Simulation summary

cesium sodium manganese hydride (CsNaMnH6) (F-43m, No. 216) | N12-SX (remark: doubtful) | directional harmonic mean hole mass ⟨1/m_h*⟩⁻¹ 1.734 m0
bismuth sulfide (Bi4S3) (R-3m, No. 166) | DFT-LDA | mean density of states in a window of roughly ±0.4 eV centred on E_F 0.158 states/eV per atom
IBr3 (P-1, No. 2) | r2SCAN+D3(BJ) | theoretical minimum direct band gap 1.296 eV
CsRbSn2O3 (R-3m) | WC | directional harmonic mean hole mass ⟨1/m_h*⟩⁻¹ 0.230 m0
zircon-type ErPO4 | r2SCAN+SOC | largest local spin magnetic moment μ_spin 2.850 μ_B | largest absolute orbital contribution to an atom's magnetic moment 2.934 μ_B
intermetallic Y12TlSn3 (P4/mmm, No. 123) | HSE06 hybrid DFT | theoretical bandgap 0.0 eV
intermetallic YLu2Cu3 (P4/mmm, No. 123), at the lattice parameters of YLu2Au3 | DFT (PBEsol) | mean density of states in a window of roughly ±0.2 eV centred on E_F 0.539 states/eV per atom
anti-Ruddlesden–Popper Ca4As2O, under biaxial strain of +0.75% in the (100) plane | DD-r2SCANH | theoretical minimum direct band gap 2.449 eV
calcium hafnium sulfide (Ca6HfS8) (Fm-3m, No. 225), under uniaxial strain of -3% in the [111] direction | r2SCAN meta-GGA | V/N 24 Å^3/atom
tantalum sulfide (TaS2) (Fmm2, No. 42) | MS1 | mean density of states in a window of roughly ±0.2 eV centred on E_F 0.748 states/eV per atom | mean Fermi speed 2.704 10⁵ m/s
rubidium scandium oxide (RbScO2) (R-3m, No. 166) | DFT (PBEsol) | V/N 14 Å^3/atom; vs expt.: RbScO2 (P63/mmc): volume = 14.63 Å³/atom (diffraction)
Mg2CdZnS4 (P3m1), -1.2% biaxial strain in the (0001) plane | r2SCAN meta-GGA | directional harmonic mean hole mass ⟨1/m_h*⟩⁻¹ 0.683 m0 | total energy per atom referenced to zero strain 2.487 meV per atom | avg. in-plane stress (+ = tension) -1.394 GPa
intermetallic Zr2TiRh3 (Immm, No. 71), under uniaxial strain of +3% in the [001] direction | PET-OMat-S (machine-learned potential) | V/N 17 Å^3/atom
Pb5CdSeTe5 (P3m1, No. 156), under biaxial strain of -0.8% in the (0001) plane | r2SCAN meta-GGA | V/N 32 Å^3/atom
ordered HfZrMo0.75W0.25Ir (P-43m, No. 215), under biaxial strain of -1.5% in the (001) plane | AM05 | mean density of states in a window of roughly ±0.4 eV centred on E_F 0.776 states/eV per atom
YAgAl (P-62m) | PET-OMat-S (machine-learned potential) | Hill-averaged shear modulus G_H 34.08 GPa | VRH-averaged elastic modulus E 88.90 GPa | relative energy E_rel (reference: Imm2 structure) 23.81 meV per atom | Voigt-Reuss-Hill Poisson ratio ν_VRH 0.304 | longitudinal sound speed in the polycrystalline material 4.582 km/s | transverse acoustic velocity v_T in polycrystalline form 2.431 km/s